{"formula": "PtPdSi2", "sg": "P21/m", "xc": "LDA", "electronic DOS in a window of about ±0.2 eV centered on the Fermi energy [states/eV per atom]": 0.251}
{"formula": "Al4 Co1 Ni2 Ru1", "sg": "Pmmm, #47", "xc": "PBE", "electronic DOS in a window of about ±0.2 eV centered on the Fermi energy [states/eV per atom]": 0.365, "spin polarization around the Fermi energy [%]": 5.86, "largest local spin magnetic moment μ_spin [μB]": 0.207}
{"formula": "Ga1 Ge2 Sb1 Te5", "sg": "P3m1, #156", "case": "(0001) in-plane biaxial strain of +1%", "xc": "r2SCAN+rVV10", "remark": "doubtful", "electronic DOS in a window of about ±0.2 eV centered on the Fermi energy [states/eV per atom]": 0.189}
{"formula": "Al2 Ni1 Ti1", "sg": "I4/mmm, #139", "xc": "BLYP", "electronic DOS in a window of about ±0.2 eV centered on the Fermi energy [states/eV per atom]": 1.028, "Fermi-surface average of v_F [10⁵ m/s]": 2.218, "spin polarization around the Fermi energy [%]": 18.09, "largest local spin magnetic moment μ_spin [μB]": 0.881}
{"formula": "Cd1 Se1 Si1 Te2", "case": "atomically thin sheet", "xc": "PBE", "remark": "doubtful", "electronic DOS in a window of about ±0.2 eV centered on the Fermi energy [states/eV per atom]": 0.370}
{"formula": "C3 Hf2 N1 Ti2", "sg": "R-3m, #166", "xc": "PBE", "electronic DOS in a window of about ±0.2 eV centered on the Fermi energy [states/eV per atom]": 0.149}
{"formula": "sodium iron arsenide", "sg": "P4/nmm, #129", "case": "+1% axial strain in the [001] direction", "xc": "PBE", "remark": "doubtful", "electronic DOS in a window of about ±0.2 eV centered on the Fermi energy [states/eV per atom]": 0.510, "total energy per atom referenced to zero strain [meV/atom]": 0.165, "longitudinal stress in uniaxial tension (+) or compression (−) [GPa]": 0.409}
{"formula": "fcc cobalt metal", "lab value": "Co (cubic close-packed (fcc), nanocrystalline, Fm-3m): ordered moment 1.8 μB (film, 21.6 nm, for Co, 300 K, SQUID magnetometry)", "xc": "PBE", "electronic DOS in a window of about ±0.2 eV centered on the Fermi energy [states/eV per atom]": 1.192, "spin polarization around the Fermi energy [%]": -74.48, "largest local spin magnetic moment μ_spin [μB]": 1.642, "energy relative to hcp [meV/atom]": 15.09}